Simulation summary

tetragonal Pt5 Rh4 (I4/mmm) / PET-OMAD-S (machine-learned potential) / volume: 14.3 Å³/atom
hexagonal Al1 H1 P1 Rb1 (P6_3mc) / PET-OMat-S (machine-learned potential) / volume: 22.1 Å³/atom
Na4SnSe4 (P-421c) / r²SCAN / volume: 26.9 Å³/atom
Y2CI2 (P-3m1) / SevenNet-l3i5+D3(BJ) (machine-learned potential) / volume: 26.3 Å³/atom
orthorhombic Ni2 Si2 Ta1 Ti1 (Amm2) / r²SCAN / volume: 13.5 Å³/atom
tetragonal La1 Mg2 Zn4 (I4/mmm) / r²SCAN / volume: 19.4 Å³/atom
Hf2InB2 (Cmmm) / GGA-PBEsol / volume: 14.5 Å³/atom
cubic Co1 Ga1 Li1 Ta1 (F-43m) / r2SCAN+rVV10 / volume: 12.5 Å³/atom
rhombohedral Hf2 S3 Se3 Zr1 (R3) / PET-OMat-S+D3(BJ) (machine-learned potential) / volume: 23.0 Å³/atom
cubic Ir1 Ti2 V1 (Fm-3m) / GGA-PBEsol / volume: 14.4 Å³/atom
Ta2CoAl3 (R-3m) / EAM (force field) (remark: doubtful: it relaxed to a cell whose proportions differ from the given one's by over 8%) / volume: 16.0 Å³/atom
triclinic Hg1 O3 V1 (P-1) / PET-OMat-S+D3(BJ) (machine-learned potential) / volume: 14.9 Å³/atom
LuScMn2Fe2C4 (C2) / r²SCAN / volume: 10.7 Å³/atom
CaMnRuGe2 (I-4m2) / PET-OMat-S (machine-learned potential) / volume: 18.1 Å³/atom
tetragonal Bi1 La4 Sb3 Y4 (I4mm) / HISS / volume: 31.5 Å³/atom
orthorhombic ordered Nb3Mo0.5W0.5 (Cmmm) / GGA-PBEsol / volume: 16.9 Å³/atom
monoclinic C1 Ge5 Si1 Sn1 (Cm) / r²SCAN / volume: 20.6 Å³/atom
rhombohedral C3 P1 Zr4 (R-3m) / MACE-MPA-0 (machine-learned potential) / volume: 14.3 Å³/atom
SrLa4Pt4 (I4/m) / SevenNet-l3i5 (machine-learned potential) / volume: 31.8 Å³/atom
InSb-IV (Cmcm) / HSE12 / volume: 28.0 Å³/atom; vs expt.: InSb (F-43m): volume = 33.85 Å³/atom (diffraction)
hexagonal Ge1 Hf1 Ni1 (P6_3mc) / r²SCAN / volume: 15.4 Å³/atom
zinc-blende FeN (F-43m) / r²SCAN / volume: 9.3 Å³/atom; vs expt.: volume = 9.99 Å³/atom (diffraction)
hexagonal ordered Al0.125In0.875 (P-6m2) / GGA-PBEsol / volume: 24.7 Å³/atom
V3AlN (Cmcm) / r²SCAN / volume: 11.9 Å³/atom
orthorhombic Cu1 V5 (Cmmm) / GGA-PBEsol / volume: 12.7 Å³/atom
Sc2Mn2CSi2 (I4/mmm) / PET-OMat-S (machine-learned potential) / volume: 14.0 Å³/atom
tetragonal O8 Sn1 Zr3 (I-42m) / r²SCAN / volume: 11.4 Å³/atom
Mo2WNi3P3 (Amm2) / BEEF-vdW / volume: 12.4 Å³/atom
orthorhombic K2 Pd3 Te4 (Fmmm) / MACE-MPA-0 (machine-learned potential) / volume: 30.6 Å³/atom
Ni5SiAs (P4/mmm) / HSEsol / volume: 11.2 Å³/atom
Zr6C5 (C2/m) / r²SCAN / volume: 14.3 Å³/atom
orthorhombic Co4 Ni1 Pt1 W2 (Cmmm) / r²SCAN / volume: 12.1 Å³/atom